First-principles data

compound & space group & case & functional & calculated band-gap energy [eV] & observed \\
\hline
rhombohedral Am6HfO12 & #148 & - & DFT-HSE06 & 0.22 & - \\
inverse spinel CoFe2O4 & #74 & - & rev-vdW-DF2 & 0.00 & - \\
monoclinic Ag2Mn3O8 & #12 & - & DFT-HSE06 & 0.15 & - \\
Bi4Mn6O19 & I23 & - & DFT-HSE06 & 0.14 & - \\
monoclinic GaV3O8 & #8 & - & GW (G0W0 from r2SCAN) & 0.74 & - \\
rhombohedral YCl & #166 & - & DFT-HSE06 & 0.84 & - \\
rhombohedral La6IO12 & #148 & - & DFT-HSE06 & 1.28 & - \\
triclinic Zn2OsCl8 & #2 & - & r2SCAN+rVV10 & 0.58 & - \\
chalcopyrite AgInS2 & #122 & structure from r2SCAN relaxation & G0W0 from PBE & 1.44 & band gap 1.9 eV (chalcopyrite) \\
monoclinic Tl2CeNp2Se6 & #12 & - & DFT-HSE06 & 1.29 & - \\
tetragonal LaCuOTe & #129 & structure from r2SCAN relaxation & G0W0 from r2SCAN & 2.42 & band gap 2.31 eV (293 K, optical absorption edge) \\
rhombohedral Ra2AmTaO6 & #148 & - & DFT-r2SCAN & 0.48 & - \\